- MgAlGaSnAs4 [I-4], at 1 GPa: DFT (PBEsol) volume per atom 25 A^3/atom
- rhombohedral VTe2 (vanadium ditelluride) [R3m]: r²SCAN+D3(BJ)-ATM volume per atom 26 A^3/atom [observed: VTe2 (C2/m): volume 24.47 Å³/atom (diffraction)]
- rhombohedral In2LaKI6 [R3]: r2SCAN meta-GGA lowest optical phonon frequency at Γ (imaginary shown as negative) 24.42 cm^-1, orientationally averaged electronic relative permittivity εr,∞ 4.015, directionally averaged long-wavelength refractive index 2.004
- rhombohedral CdPb4STe4 [R-3m], uniaxially strained by +2% along [1-100]: DFT (PBEsol) (remark: without LO-TO splitting) highest phonon wavenumber at q = 0 (without LO–TO splitting) 184 cm^-1
- tetragonal Zn3CuBa [I4mm]: r²SCAN-L formation energy from the elements -0.2 eV atom⁻¹
- triclinic CsSiS3 [P-1], uniaxially strained by -1.5% along [100]: r²SCAN0 theoretical VBM–CBM gap 4.2 eV
- wurtzite indium arsenide [P63mc], uniaxially strained by +2% along [11-20]: DFT (PBEsol) lowest optical phonon frequency at Γ (imaginary shown as negative) 38.41 cm^-1
- monoclinic PtHfSSe3 [Pm]: r²SCAN+D3(BJ) lowest optical phonon frequency at Γ (imaginary shown as negative) 66.75 cm^-1
- tetragonal Mn2Cd3SeTe4 [I-4m2]: r²SCAN+rVV10 (remark: not the ground state) theoretical VBM–CBM gap 0.9 eV
- tetragonal CaFI [P4/nmm]: WC directionally averaged hole effective mass (harmonic mean) 0.853 m0
- tetragonal Zn2MgMo [P4/mmm], constrained to the MoAgZn2 lattice: HSE06 hybrid DFT theoretical VBM–CBM gap 0.0 eV
- tetragonal Al6GaCuLa2 [P4mm]: r2SCAN meta-GGA intrinsic resistivity at 300 K 36 uOhm cm
- cubic CuAl2O4 (copper aluminate) [Fd-3m]: r²SCAN+D3(BJ)-ATM (remark: doubtful: the cell's symmetry or starting geometry may have kept it from a lower structure) DOS within ~0.4 eV of EF 0.425 states/eV per atom
- NbW2S4Te2 [Cm]: r²SCAN+rVV10 volume per atom 21 A^3/atom
- monoclinic Pb2K4S2TeSe [Pm]: DFT (PBEsol) polycrystalline P-wave velocity 2.480 km/s, isotropic aggregate VS 1.344 km/s, θD^el 134.2 K
- orthorhombic MgHg4Se4Te [Imm2]: r²SCAN+rVV10 formation energy from the elements -0.4 eV atom⁻¹